Calculated properties

Calculations on scheelite-type BaMoO4 (P = 12 GPa) with PET-OMAD-S (machine-learned potential) yield a bulk elastic modulus of 112 GPa. Experimentally, BaMoO4 (scheelite, I41/a) has a bulk modulus of 56 GPa (high-pressure synchrotron powder X-ray diffraction). With MS2, we obtain for CsCl-type MgPd (Pm-3m) (+1% biaxial strain in the (001) plane) a density of states within about 0.2 eV of the Fermi energy of 0.358 states/eV per atom and a ⟨σ∥⟩ (tension positive) of -1.818 GPa. Calculations on B1 TiC with optB88-vdW yield a density of states within about 0.4 eV of the Fermi energy of 0.155 states/eV per atom. Calculations on half-Heusler LiZnAs (F-43m) with r2SCANh yield a calculated VBM–CBM gap of 1.82 eV. In experiments on LiZnAs (F-43m), the band gap is 1.51 eV.